Computed values

Cs5GdO4 (R3) by PBE -> cell volume per atom 33 Å^3/atom
Ca2Sb (No. 139) by r2SCAN+rVV10 -> cell volume per atom 31 Å^3/atom; vs experiment: Ca2Sb (I4mm): volume = 30.04 Å³/atom (diffraction)
RbIrS2 (R-3m) by PBE -> cell volume per atom 21 Å^3/atom
BaNi3V2O10H2 (No. 166) by r²SCAN -> enthalpy of formation -2.0 eV per atom
SrZnGe (P63/mmc) by r²SCAN -> cell volume per atom 24 Å^3/atom
Lu2CTe (No. 166) by r²SCAN -> theoretical density 9.88 g/cm^3, formation energy with respect to competing phases 12 meV/atom, cohesive energy per atom 5.68 eV per atom, density of states at the Fermi level 0.11 per eV per atom
SnAu2BaSe4 (No. 23) by DD-r2SCANH with spin-orbit coupling -> calculated E_g 1.4 eV
Al2LiB6 (No. 166) by PBE -> enthalpy of formation -0.1 eV per atom
Ru2Gd (No. 194) by r²SCAN -> B_0 161 GPa
AlH8PO8 (I-4c2) by r2SCAN+rVV10 -> theoretical density 1.90 g/cm^3, formation energy with respect to competing phases 81 meV/atom, cohesive energy per atom 4.32 eV per atom
thallous perrhenate (No. 141) by r²SCAN -> enthalpy of formation -1.6 eV per atom
matlockite-type SrBrF (P4/nmm) by PBE -> theoretical density 4.54 g/cm^3, formation energy with respect to competing phases -26 meV/atom, cohesive energy per atom 4.45 eV per atom
Rh2KSb2 (No. 139) by r²SCAN -> theoretical density 6.43 g/cm^3, cohesive energy per atom 3.92 eV per atom, density of states at the Fermi level 0.34 per eV per atom
disodium acetylide (No. 142) by evGW0 from PBE -> minimum vertical QP gap in eigenvalue-only self-consistent GW with fixed W (evGW0) 6.40 eV
Cu4KTe4 (No. 51) by r²SCAN -> theoretical density 5.27 g/cm^3, formation energy with respect to competing phases 12 meV/atom, cohesive energy per atom 3.14 eV per atom, density of states at the Fermi level 0.45 per eV per atom
SnBaS3 (No. 20) by r2SCAN+rVV10 -> theoretical density 4.09 g/cm^3, cohesive energy per atom 4.29 eV per atom; vs experiment: SnBaS3 (monoclinic): density = 4.14 g/cm³ (experimental)
YCa2LiO4 (No. 42) by r²SCAN -> theoretical density 3.78 g/cm^3, formation energy with respect to competing phases 37 meV/atom, cohesive energy per atom 5.81 eV per atom
Rh3Ru4Sc8 (No. 221) by r²SCAN -> magnetization M 0.0 μB per atom
cubic caesium lithium molybdate by r²SCAN -> cell volume per atom 22 Å^3/atom
lanthanum hafnium oxynitride (No. 46) by an optimally tuned hybrid (PBE-based) -> tuned fraction of short-range exact exchange 17.2 %, Wannier spread Ω of the orbital used for tuning 2.41 Å²
TaLaBa2O6 (No. 148) by HSE06 -> calculated minimum direct energy gap 5.27 eV
iron(III) oxyfluoride (No. 31) by HSE06 -> calculated E_g 3.9 eV
Mn3Al4Si2 (I4/mmm), double counting: fixed, kelvin: 600 by PBEsol+DMFT at 600 K with a fixed double counting, paramagnetic -> charge gap of the paramagnetic DMFT solution 0.0 eV, m*/m_band (DMFT) 2.7, Sommerfeld coefficient γ per formula unit from DMFT 34.7 mJ/(mol K²), largest long-time local moment (z component, paramagnetic DMFT) 1.4 Bohr magnetons, maximum root-mean-square z component of the instantaneous local moment in DMFT 2.29 Bohr magnetons
CrHf2O5 (C2/m) by PBE -> cell volume per atom 14 Å^3/atom